hybrid DFT (HSE06) gives the ruthenium osmium silicide RuOsSi$_4$ (space group #8) a computed smallest direct band-gap energy E$_g$,dir of 0.93 eV and a computed band-gap energy (incl. SOC) of 0.15 eV.

DFT (r2SCAN) gives the (211) surface plane of Fe-Co compound Fe$_3$Co (space group #123) a surface energy σ of 2.8 J/m².

r2SCAN+U predicts that the (01$\bar{1}$3) surface plane of calcium iron oxide Ca$_4$Fe$_{14}$O$_{25}$ (space group #150) (remark: may be polar) has a surface energy σ of 1.3 J/m².

DFT (PBEsol) gives the silver gold scandium oxide AgAu$_3$Sc$_4$O$_8$ (space group #166) a formation energy of -2.3 eV/atom.

the study of a defect (r2SCAN, against HSE06's band edges) predicts that interstitial H in AlNbO3 (space group Cm) has a defect formation energy at mid-gap under the most favorable growth conditions of 2.06 eV.

DFT (r2SCAN) gives Na3PtAu2Sn3 (space group P-62m) a computed E$_g$ of 0.0 eV.

r2SCAN+rVV10 gives the palladium titanium fluoride PdTiF$_8$ (space group #5) a modulus of rigidity of 23 GPa and a Young modulus of 58 GPa.

DFT (r2SCAN) predicts that C36 TaZn$_2$ has an average volume per atom of 15 Å³ per atom.

DFT (r2SCAN) gives Ac$_2$S$_3$ (actinium sulfide) (space group #62) a formation energy of -2.5 eV/atom.

DFT (r2SCAN) predicts that LiGeBO$_4$ (space group #82) has an average volume per atom of 10 Å³ per atom. Measurements on it find a volume of 9.99 Å³/atom (diffraction).

hybrid DFT (HSE06) gives elpasolite Cs$_2$NaLaI$_6$ a magnetization M of 0.0 Bohr magnetons per atom.

hybrid DFT (HSE06) predicts that Al$_2$SbAsO$_8$ (space group #3) has a computed E$_g$ of 4.3 eV.